With MACE-MPA-0 (machine-learned potential), we obtain for WTiC2 [R-3m] a cell volume per atom of 10 Å³ per atom.

Calculations on the (11-20) surface of PbSi7 [R3m] (3.9 Å film) with DFT-LDA yield an electron work function of 4.6 eV.

Calculations on the 3R-CuLaO$_{2}$(11$\bar{2}$0) surface (slab thickness = 7.6 Å) with PBE+U+D3(BJ) yield an electron affinity of 1.1 eV.

Calculations on HgS$_{2}$SeZn$_{2}$ [Imm2, no. 44] with DFT (PBEsol) yield a unit cell dimension a of 3.926 Å, a lattice constant b of 11.95 Å, a c lattice constant of 5.638 Å, a density ρ of 5.956 g cm⁻³, an average nearest-neighbour interatomic distance of 2.377 Å and a separation of the closest pair of atoms of 2.320 Å.

With DFT (PBE), we obtain for L12 Ag3Au [Pm-3m] a compression modulus of 97 GPa.

Calculations on a sheet of InGa5Te6 [Cm] (2 layers) with HSE06 hybrid DFT yield an electron affinity of 3.5 eV.

In experiments on bulk GeS (Pnma), the smallest direct gap is 1.59 eV (single crystal, 295 K, photoreflectance). Calculations on a two-dimensional structure of orthorhombic GeS [Pnma, no. 62] (layer count 2) with HSE06@PBE yield a calculated minimum vertical band gap of 2.108 eV.

With DFT (PBEsol), we obtain for the O$_{4}$VY(1 1 0) surface [I4$_{1}$/amd, no. 141] (slab thickness = 10.1 Å) an electron affinity of 4.8 eV.

Calculations on the (10$\bar{1}$0) face of silver subfluoride (Ag$_{2}$F) [P$\bar{3}$m1, no. 164] (slab thickness = 12.7 Å) with DFT (PBE) yield an electron work function of 5.1 eV.

Calculations on a two-dimensional structure of SeTeW [P$\bar{3}$m1, no. 164] (layer count 3) with PBE+rVV10L yield a calculated VBM–CBM gap of 0.6 eV.

Calculations on CoO$_{4}$Rh$_{2}$ [I4$_{1}$/amd, no. 141] with DFT (PBEsol) yield a unit cell dimension a of 5.959 Å and a c lattice constant of 8.427 Å.

With DFT (PBE), we obtain for the point defect Cs$_{\mathrm{K}}$ in AlF$_{4}$K [I$\bar{4}$m2, no. 119] (substituted fraction x = 1/8) a unit cell dimension a of 7.366 Å, a c lattice constant of 3.856 Å, an avg. dopant–NN distance (8 neighbors) of 3.062 Å and a ΔV$_{atom}$/V$_{atom}$ of 3.901 %.

Calculations on the (001) surface of tetragonal BaO2 [I4/mmm] (10.3 Å film) with DFT (PBE) yield an electron affinity of 2.1 eV.

With vdW-DF-cx, we obtain for a two-dimensional structure of ordered Hf$_{0.75}$Zr$_{0.25}$S$_{2}$ [C2/m, no. 12] (layer count 2) an electron affinity of 5.3 eV.

Calculations on a neutral Se vacancy in Ca4Te3Se [Pm-3m] (32-atom cell) with revPBE (remark: doubtful: a missing or small moment may come from starting with too little spin, or none) yield a total magnetization of the cell of 0.000 Bohr magnetons and a largest atomic spin magnetic moment of 0.000 Bohr magnetons.

Calculations on CdS$_{4}$SeTeZn$_{5}$ [Cm, no. 8] with DFT (PBEsol) yield a mean interatomic distance between tellurium and its 4 nearest neighbouring atoms of 2.597 Å and a mean interatomic distance between selenium and its 4 nearest neighbouring atoms of 2.520 Å.